## InGaP2 (P1), Zn substituting for Ga (site 2 of 2), 1 in 8
GGA-PBEsol results
energy of substitution: 0.9 eV

## intermetallic RhSn<sub>4</sub> (#68), (110)-oriented surface, 11.1 Å thick
r2SCAN meta-GGA results
average nearest-neighbor distance ⟨d<sub>NN</sub>⟩: 2.681 Å
separation of the film's two opposite outermost atomic planes: 10.08 Å
minimum distance between any two atoms: 2.657 Å

## TiP<sub>2</sub>O<sub>6</sub>F<sub>2</sub> (#147), nanosheet, 2-layer stack
LDA+U results
E<sub>vac</sub> − E<sub>CBM</sub>: 4.9 eV

## intermetallic Au<sub>4</sub>Ag<sub>4</sub>Sn (#139), (110)-oriented surface, 18.9 Å thick
r2SCAN+SOC results
remark: doubtful
N(E) within ~0.2 eV of E<sub>F</sub>: 0.295 states/eV per atom

## intermetallic Hf<sub>3</sub>Pd<sub>5</sub> (#123), (110)-oriented surface, 4.8 Å thick
r2SCAN+D3(BJ)-ATM results
remark: doubtful: it includes the strain energy of another functional's geometry
surface energy γ: 1.8 J/m2

## intermetallic MnFe<sub>4</sub>Ni (#38), (010)-oriented surface, 4.2 Å thick
r2SCAN meta-GGA results
remark: doubtful
surface energy γ: 2.3 J/m2

## Cu2SiSe3 (Cmc21), (100) surface, 17.2 Å film
r2SCAN+D4 results
calculated minimum direct band gap: 1.269 eV

## tetradymite-type Bi<sub>2</sub>Se<sub>2</sub>Te, O<sub>Se</sub> center, substituted fraction x = 1/14
DFT-LDA results
calculated largest gap near E<sub>F</sub>: 0.730 eV
calculated HOMO-LUMO energy gap ΔE<sub>HL</sub>: 0.730 eV
measured: undoped Bi2Se2Te (alloy, R-3m): band gap 0.25 eV (ARPES at 10-80 K)

## ordered In<sub>0.25</sub>Al<sub>0.75</sub>As<sub>0.375</sub>Sb<sub>0.625</sub> (#160), neutral V<sub>Al</sub> center (site 4 of 6), supercell size: 48 atoms
HSE06 hybrid DFT results
calculated largest gap near E<sub>F</sub>: 0.325 eV
calculated HOMO-LUMO energy gap ΔE<sub>HL</sub>: 0.000 eV

## Al6C3N2 (R-3m), Ir substituting for Al (next to 1 N), 1 in 24
r2SCAN meta-GGA results
remark: doubtful: the moment doesn't fit the electron count, so bands are partly filled on this k-mesh
M<sub>tot</sub> per cell: 0.995 Bohr magnetons
largest local magnetic moment (spin contribution): 0.312 Bohr magnetons

## intermetallic Au<sub>6</sub>AgIn<sub>2</sub>, film, in (100) orientation,, with a thickness of about 9 Å
GGA-PBEsol results
work function φ: 4.5 eV

## Ba<sub>3</sub>RaF<sub>8</sub> (barium radium fluoride) (#221)
HSE06 hybrid DFT results
Debye temperature from elastic constants: 262.1 K

## Fe3CoNi3 (R3m)
PBEsol+DMFT results
long-time d-shell moment in the paramagnet (maximum over sites): 1.794 Bohr magnetons
maximum equal-time d-shell moment: 2.373 Bohr magnetons

## Ta<sub>5</sub>S<sub>8</sub> (tantalum sulfide) (#12)
PET-OMat-S (machine-learned potential) results
mean atomic volume: 19 Å³ per atom

## Au<sub>4</sub>Sn<sub>3</sub>Sb (gold tin antimonide) (#25)
MS0 results
N(E) within ~0.4 eV of E<sub>F</sub>: 0.420 states/eV per atom

## In7As2Sb5 (C2/m), neutral Sb-on-As antisite, 42-atom cell
r2SCAN meta-GGA results
N(E) within ~0.4 eV of E<sub>F</sub>: 0.522 states/eV per atom

## U<sub>2</sub>N<sub>2</sub>Te (#139), (101)-oriented surface, 7.3 Å thick
PBEsol+D3(BJ)-ATM results
surface energy γ: 1.9 J/m2

## monoclinic indium vanadate (#12), Sb<sub>In</sub> center (site 1 of 2), substituted fraction x = 1/4
r2SCAN meta-GGA results
energy of substitution: 1.8 eV

## intermetallic YGa<sub>3</sub>Al<sub>2</sub> (#164), (10-10)-oriented surface, 11.7 Å thick
r2SCAN+SOC results
N(E) within ~0.2 eV of E<sub>F</sub>: 0.365 states/eV per atom

## intermetallic In<sub>7</sub>Sn<sub>3</sub> (#186), Mg<sub>In</sub> center (6-fold site), substituted fraction x = 1/28
DFT-LDA results
N(E) within ~0.4 eV of E<sub>F</sub>: 0.494 states/eV per atom

## intermetallic MgZr<sub>2</sub>Rh (#99)
r2SCAN meta-GGA results
a-axis length: 3.249 Å
length of lattice vector c: 7.444 Å

## Ti2WB2 (P4/mbm), (100) surface, 9.0 Å film
DFT-LDA results
work function φ: 4.1 eV

## Zr<sub>2</sub>Ti<sub>2</sub>VN<sub>5</sub> (zirconium titanium vanadium nitride) (#160), S<sub>N</sub> center (next to 3 V and 3 Zr), substituted fraction x = 1/20
SevenNet-l3i5 (machine-learned potential) results
energy of substitution: 1.2 eV

## ordered YAgTe<sub>1.5</sub>S<sub>0.5</sub> (#8)
r2SCAN meta-GGA results
hole effective mass m<sub>h</sub>* harmonically averaged over directions: 0.383 m_e
arithmetic mean of the Voigt and Reuss shear moduli: 23.78 GPa
Young's modulus (Voigt–Reuss–Hill average): 61.74 GPa
energy of mixing ΔE<sub>mix</sub> (reference states: YAgS<sub>2</sub> and YAgTe<sub>2</sub>, both in space group P-421m): 16.58 meV/atom
Poisson's ratio from the Hill-averaged bulk and shear moduli: 0.298
polycrystalline longitudinal sound velocity: 3.694 km/s

## CaLaSi2 (Cmcm), (001) surface, 13.1 Å film
r2SCAN meta-GGA results
surface energy γ: 1.0 J/m2

## LaTaGe (lanthanum tantalum germanide) (#129), (100)-oriented surface, 8.1 Å thick
HSE06 hybrid DFT results
N(E) within ~0.2 eV of E<sub>F</sub>: 0.512 states/eV per atom

## ordered In<sub>0.75</sub>Al<sub>0.25</sub>Sb (#156), neutral Sb<sub>In</sub> center (site 1 of 3), 32-atom cell, μ<sub>i</sub> = μ<sub>i</sub>(pure element)
GGA-PBEsol results
remark: doubtful
defect formation enthalpy ΔH<sub>f</sub>: 1.2 eV

## RbCaCl<sub>3</sub> (rubidium calcium chloride) (#161), neutral Ca<sub>Rb</sub> center, supercell size: 40 atoms
optB88-vdW results
M<sub>tot</sub> per cell: 0.999 Bohr magnetons
largest local magnetic moment (spin contribution): 0.211 Bohr magnetons

## intermetallic TiTaFeCo (#216), neutral Ta<sub>Fe</sub> center, supercell size: 32 atoms
OFR2 results
N(E) within ~0.4 eV of E<sub>F</sub>: 0.708 states/eV per atom
spin polarization around the Fermi energy: 53.24 %
largest local magnetic moment (spin contribution): 1.158 Bohr magnetons

## RbAlSe2 (C2/c)
PET-MAD-S 1.6+D3(BJ) (machine-learned potential) results
mean atomic volume: 31 Å³ per atom

## intermetallic Fe<sub>8</sub>Pt<sub>4</sub>NiPd (#38)
GGA-PBEsol results
N(E) within ~0.4 eV of E<sub>F</sub>: 1.033 states/eV per atom
spin polarization around the Fermi energy: -9.14 %
largest local magnetic moment (spin contribution): 2.739 Bohr magnetons
energy of mixing ΔE<sub>mix</sub> (reference states: Fe<sub>4</sub>Pt<sub>2</sub>Ni and Fe<sub>4</sub>Pt<sub>2</sub>Pd, both in space group I4mm): 13.91 meV/atom

## TiPSe, film, in (001) orientation,, approximately 12 Å thick, indexed in the unit cell of the ordered structure
r2SCAN meta-GGA results
calculated band gap: 0.0 eV